DFT results

Q: What does PET-OMAD-S (machine-learned potential) give for HfCu2P2 in No. 164?
A: The G_VRH is 45.46 GPa, the VRH Young's modulus is 123.0 GPa, the C11 is 229.3 GPa, the C12 is 95.62 GPa, the C13 is 92.29 GPa and the C33 is 228.9 GPa.

Task: estimate the MACE-MPA-0 (machine-learned potential) result for GaAcCaO4 in No. 107.
Answer: lowest optical-branch frequency at the BZ center (negative for an imaginary mode) 88.06 1/cm

Q: What does r2SCAN+rVV10 give for 2H-NbS2 in P63/mmc (+1.2% biaxial strain in the (0001) plane)?
A: The V/N is 19.9 Å3/atom.

Q: What does rev-vdW-DF2 give for zinc germanium nitride in No. 160?
A: The V/N is 11.7 Å3/atom.
In experiments on ZnGeN2 (Pna21), the volume is 11.40 Å³/atom (diffraction).